1. L12 MgPt₃: PET-MAD-S 1.6 (machine-learned potential) formation energy per atom -0.62 eV per atom [expt.: formation enthalpy = -178 kJ/mol (at 298 K, by solution calorimetry)]
2. AgTlSe2 (space group R-3m): rMS-RPBEl formation energy per atom -0.04 eV per atom
3. Pb₂GaFe₃ (space group P6/mmm, No. 191): MACE-MPA-0 (machine-learned potential) formation energy per atom 0.25 eV per atom
4. Cs2ThBr5I (space group I4mm): HSE06 formation energy per atom -2.01 eV per atom
5. ZnSiPBi (space group I212121): r2SCAN formation energy per atom 0.01 eV per atom
6. Mo₂SSe₃ (space group C2/m, No. 12): r²SCAN+rVV10 formation energy per atom -0.83 eV per atom
7. AlFeGe (space group P4/nmm, No. 129): MS-PBEl formation energy per atom -0.24 eV per atom
8. Pt₂Sn₂S₆TeSe (space group Cm, No. 8): r2SCAN (remark: doubtful: it includes the strain energy of another functional's geometry) formation energy per atom -0.46 eV per atom
9. AlCaPO (space group P6₃mc, No. 186): PBEsol formation energy per atom -1.96 eV per atom
10. Mg2Cd4TeSSe4 (space group C2/m): LDA (remark: doubtful: it includes the strain energy of another functional's geometry) formation energy per atom -0.68 eV per atom
11. Fe₂MnTi₃ (space group P4/mmm, No. 123): PBEsol formation energy per atom -0.42 eV per atom
12. SnGaInLa (space group Pmmm, No. 47): LDA formation energy per atom -0.57 eV per atom
13. Ag₂LiSi (space group Fm3̄m, No. 225): PBEsol formation energy per atom -0.16 eV per atom
14. Y2ZrC2N (space group C2/m): BEEF-vdW formation energy per atom -0.82 eV per atom
15. TiHf₂Se₃S₃ (space group P1, No. 1): rVV10 formation energy per atom -1.40 eV per atom
16. SrGaAlTe2S2 (space group Pnc2): mBEEF formation energy per atom -1.16 eV per atom
17. GeSi₃C₃Sn (space group Pmm2, No. 25): r²SCAN+rVV10 formation energy per atom 0.11 eV per atom
18. Ru₂Nb₂V₃Ta (space group Fmmm, No. 69): LDA (remark: doubtful: it includes the strain energy of another functional's geometry) formation energy per atom -0.19 eV per atom
19. NaKS (space group P4/nmm, No. 129): mBEEF formation energy per atom -1.23 eV per atom
20. AuHg2GaS4 (space group I-42m): PBEsol formation energy per atom -0.29 eV per atom
21. HgCdZnMgSe₄ (space group I4̄, No. 82): PBEsol formation energy per atom -0.65 eV per atom
22. ScZnIn2 (space group P4/mmm): PBEsol formation energy per atom -0.37 eV per atom
23. CaMg₃ (space group Fm3̄m, No. 225): PBEsol formation energy per atom -0.06 eV per atom
24. barium molybdate (BaMoO₄) (space group Cmcm, No. 63): BEEF-vdW (remark: doubtful: it includes the strain energy of another functional's geometry) formation energy per atom -2.65 eV per atom [expt.: BaMoO4 (I41/a): formation enthalpy = -2.702 eV/atom (298 K)]
25. AlMg₂NO₂ (space group Cmc2₁, No. 36): PBEsol formation energy per atom -2.21 eV per atom
26. Cu₃K₃Sb₂ (space group R3̄m, No. 166): PET-OMAD-S (machine-learned potential) formation energy per atom -0.18 eV per atom
27. AgRhS2 (space group P3m1): SCAN formation energy per atom -0.41 eV per atom
28. NiRuMo₂ (space group Pmmm, No. 47): HSE06 formation energy per atom 0.10 eV per atom
29. InAu₂Pt (space group P4/mmm, No. 123): MACE-MPA-0 (machine-learned potential) formation energy per atom -0.20 eV per atom
30. Ti₂S₃Te (space group P3m1, No. 156): rVV10 formation energy per atom -1.25 eV per atom
31. KCdCl2Br (space group P4/mmm): vdW-DF-cx formation energy per atom -1.49 eV per atom
32. VTa₂ (space group I4/mmm, No. 139): HSE06 (remark: doubtful: it includes the strain energy of another functional's geometry) formation energy per atom 0.01 eV per atom